Compound & Space group & Case & Method & Remark & Result & observed \\
\hline
cubic intermetallic TiAl$_{7}$ & Fm-3m, #225 & +1% (001) biaxial strain & DFT-PBEsol & - & cell volume per atom 16.1 Å³/atom & - \\
Ca2V2Ni11Pd & I4/mmm & - & SevenNet-0 (machine-learned potential) & without LO-TO splitting & highest-frequency Γ mode without LO–TO splitting 294 cm-1 & - \\
orthorhombic intermetallic Fe$_{3}$Ir$_{13}$ & Amm2, #38 & - & DFT-HSE06 & - & cell volume per atom 13.9 Å³/atom & - \\
Cr2B & Fddd & +3% uniaxial strain along [100] & DFT-r2SCAN & - & cell volume per atom 9.4 Å³/atom & unstrained Cr2B (I4/mcm): volume 9.67 Å³/atom (diffraction) \\
orthorhombic Mg$_{2}$Pb$_{3}$S$_{3}$Se$_{2}$ & Imm2, #44 & at a pressure of 8 GPa & DFT-HSE06 & - & cell volume per atom 21.7 Å³/atom & - \\
orthorhombic zirconium gallium nitride (Zr$_{3}$GaN) & Cmcm, #63 & - & DFT-r2SCAN & - & cell volume per atom 17.2 Å³/atom & - \\
monoclinic ordered PtSi$_{0.25}$Ge$_{0.75}$ & Pm, #6 & - & MACE-MPA-0 (machine-learned potential) & - & cell volume per atom 16.4 Å³/atom & - \\
monoclinic C$_{4}$H$_{6}$N$_{6}$S$_{3}$ & C2/c, #15 & - & HSE06+D3(BJ) & - & calculated direct band gap 2.762 eV; hole conductivity effective mass (directional harmonic mean) 1.979 m0 & - \\